First-principles data

Crystal & Space group & System & expt. & Method & Remark & Result \\
\hline
PtPdTe$_{3}$ & R$\bar{3}$m, #166 & (0001) slab & - & RPBE & - & adsorption energy of OH by RPBE 1.32 eV; adsorption energy of OOH by RPBE 4.57 eV; adsorption energy of OH less that of OOH by RPBE -3.247 eV \\
Fe$_{5}$Ge & P$\bar{3}$m1, #164 & (0001) slab & - & r²SCAN & - & work function 4.59 eV \\
Y$_{5}$PS$_{4}$ & I4/m, #87 & - & - & r2SCAN+rVV10 & - & bulk modulus 100 GPa \\
Pa$_{3}$LiO$_{8}$ & Pm$\bar{3}$m, #221 & - & - & HSE & - & volume 12.4 Å³ per atom \\
Sn$_{2}$CuNiLa & P4/nmm, #129 & - & - & r²SCAN & - & computed band gap 0.00 eV \\
TiFe$_{3}$Bi$_{3}$BaO$_{12}$ & P1, #1 & - & - & r²SCAN & - & computed band gap 1.75 eV \\
orthorhombic PdS$_{2}$ & - & scheme: MBD-FI, parts: layers & - & HSE06+TS (on r2SCAN+rVV10's structures) & - & exfoliation energy in HSE06+TS 20.3 meV/Å² \\
GaBe$_{2}$CuS$_{4}$ & I$\bar{4}$, #82 & - & - & HSE & - & computed band gap 3.40 eV \\
Pt$_{3}$Mg$_{2}$Si & R$\bar{3}$m, #166 & - & - & r²SCAN & - & density 11.43 g/cm³; energy above competing phases -10 meV/atom; cohesive energy 5.06 eV/atom; states at Fermi level 0.24 per eV per atom \\
Tc$_{2}$Mg$_{5}$ & P6$_{3}$/mmc, #194 & - & - & r²SCAN & - & volume 19.1 Å³ per atom \\
HfGe & Pnma, #62 & (110) slab & - & GGA-PBEsol & - & surface energy 1.64 J/m² \\
SnAg$_{2}$TeS$_{2}$ & Cmc2$_{1}$, #36 & - & - & r2SCAN+rVV10 & - & energy of formation -0.22 eV per atom \\
KSi$_{2}$P$_{3}$ & C2/c, #15 & - & volume 22.44 Å³/atom (296 K, diffraction) & r²SCAN & - & volume 22.6 Å³ per atom \\
InPm$_{2}$Te & Fm$\bar{3}$m, #225 & - & - & r²SCAN & - & density 7.61 g/cm³; energy above competing phases 393 meV/atom; states at Fermi level 1.03 per eV per atom \\
TlSbO$_{2}$ & C2/c, #15 & - & - & DD-r2SCANH with spin-orbit coupling & - & excess of the least direct gap over the band gap by DD-r2SCANH 0.98 eV \\
Be2Sn2As3P & C2 & - & - & r2SCAN+rVV10 & - & density 4.95 g/cm³; energy above competing phases 2 meV/atom; cohesive energy 3.68 eV/atom \\
Ag$_{32}$ZrSc$_{31}$ & Im$\bar{3}$m, #229 & - & - & GGA-PBEsol & - & volume 19.4 Å³ per atom \\
GaMnCuS$_{3}$ & Cm, #8 & - & - & r2SCAN+rVV10 & - & net moment 0.00 μB per atom \\
Ti$_{2}$ON & P4/mmm, #123 & - & - & r²SCAN & - & computed band gap 0.00 eV \\
Ga$_{35}$FeN$_{36}$ & P3m1, #156 & - & - & r²SCAN & - & net moment 0.00 μB per atom \\
HgO$_{2}$ & Pbca, #61 & (111) slab & - & r²SCAN & may be polar & surface energy 0.50 J/m² \\
ZrW7Si16O48 & C2 & - & - & r2SCAN+U & the magnetic order is undecided & net moment 0.19 μB per atom \\
UO$_{3}$ & Pm$\bar{3}$m, #221 & - & - & derived from the filling of voids (a learned potential's choice of filling) & - & capacity on filling it with Li 91 mAh/g \\
Y2GeAs & Cmcm & - & - & r2SCAN+rVV10 & - & volume 23.7 Å³ per atom \\
tetragonal TlSe & I4/mcm & - & - & r2SCAN+rVV10 & - & share of the equilibrium shape on {001} 0.0 % \\
V$_{3}$O$_{5}$ & P2/c, #13 & (001) slab & - & r2SCAN+U & with the H2O split & adsorption energy of H2O on a metal or metalloid ion -1.57 eV; adsorption energy of CO on a metal or metalloid ion less that of H2O 0.82 eV \\
Nb$_{2}$SrBaO$_{6}$ & Fm$\bar{3}$m, #225 & - & - & r²SCAN & - & density 6.24 g/cm³; energy above competing phases 6 meV/atom; cohesive energy 6.47 eV/atom; states at Fermi level 0.24 per eV per atom \\
Mg8Cd15ZnS24 & P1 & (-111) surface & - & r²SCAN & - & surface energy 0.49 J/m² \\
Dy2Sn2O7 & Fd-3m & (110) surface & - & r²SCAN & 4f levels left out & semilocal electron affinity 2.86 eV; semilocal ionisation energy 6.47 eV \\
V$_{2}$SrO$_{5}$ & Pmmn, #59 & (101) slab & - & r2SCAN+rVV10 & - & ionization potential 3.97 eV \\
ZrO$_{2}$ & Pca2$_{1}$, #29 & - & - & a search for hops corrected in HSE06 (with a learned potential, which alone relaxed some or all structures) & here with no correction for the supercell's size & migration barrier for O by vacancies in all three directions, by HSE06 0.73 eV \\
Dy5Zn3 & I4/mcm & - & - & r²SCAN & - & volume 25.2 Å³ per atom \\